First-principles data

I1 Se1 Y1 (Pmmn, No. 59)
functional: HSE06+D3
remark: without LO-TO splitting
ω$_{max}$(Γ): 202 1/cm

K5 P2 Rb1 (P3m1, No. 156)
functional: PBEsol
remark: without LO-TO splitting
ω$_{max}$(Γ): 168 1/cm

Mn1 Ni7 (Fm$\bar{3}$m, No. 225)
functional: HSE06
remark: without LO-TO splitting
ω$_{max}$(Γ): 312 1/cm

Al1 Sn1 Zr2 (I4/mmm, No. 139)
functional: HSE06
remark: without LO-TO splitting
ω$_{max}$(Γ): 263 1/cm

S (P3$_2$21, No. 154), -0.75% axial strain in the [0001] direction
functional: r2SCAN+D3(BJ)
remark: without LO-TO splitting
ω$_{max}$(Γ): 508 1/cm
experimental value: unstrained S (Fddd): highest zone-centre phonon 476.8 cm⁻¹ (vibrational spectroscopy below 20 K)

Ge1 Na2 O6 Te1 (R$\bar{3}$, No. 148)
functional: MACE-MPA-0 (machine-learned potential)
remark: without LO-TO splitting
ω$_{max}$(Γ): 719 1/cm

Hf1 Li2 N2 (P$\bar{3}$m1, No. 164)
functional: PBEsol
remark: without LO-TO splitting
ω$_{max}$(Γ): 647 1/cm

Ag1 F6 Sn1 (P$\bar{1}$, No. 2)
functional: PBEsol
remark: without LO-TO splitting
ω$_{max}$(Γ): 580 1/cm

TlGa2Al3As6 (P3m1)
functional: GFN1-xTB (tight binding)
remark: without LO-TO splitting
ω$_{max}$(Γ): 348 1/cm

Cr3 Mn1 Ta2 (R$\bar{3}$m, No. 166), constrained to the Ta$_2$V$_3$Mn lattice
functional: MACE-MPA-0 (machine-learned potential)
remark: without LO-TO splitting
ω$_{max}$(Γ): 284 1/cm

Ba3 Bi2 O5 Se1 (P4/mmm, No. 123)
functional: PBEsol
remark: without LO-TO splitting
ω$_{max}$(Γ): 543 1/cm

Bi2 S1 Sn2 Te4 (R3m, No. 160)
functional: rVV10
remark: without LO-TO splitting
ω$_{max}$(Γ): 184 1/cm

Ge4 Si3 Sn5 (Cm, No. 8)
functional: PBEsol
remark: without LO-TO splitting
ω$_{max}$(Γ): 382 1/cm

rhombohedral Se (R-3), at 6 GPa
functional: LDA
remark: without LO-TO splitting
ω$_{max}$(Γ): 193 1/cm
experimental value: Se (trigonal selenium, P3121) at ambient pressure: highest zone-centre phonon 237 cm⁻¹ (single crystal, A1, Raman)

Br1 Cl1 I1 La1 (Pm, No. 6), shear strain of +1.12% between the [100] and [010] directions
functional: PBEsol
remark: without LO-TO splitting
ω$_{max}$(Γ): 211 1/cm

H4 La2 S2 Sr1 (I4/mmm, No. 139), constrained to the SrAc$_2$S$_2$H$_4$ lattice
functional: HSE06
remark: without LO-TO splitting
ω$_{max}$(Γ): 983 1/cm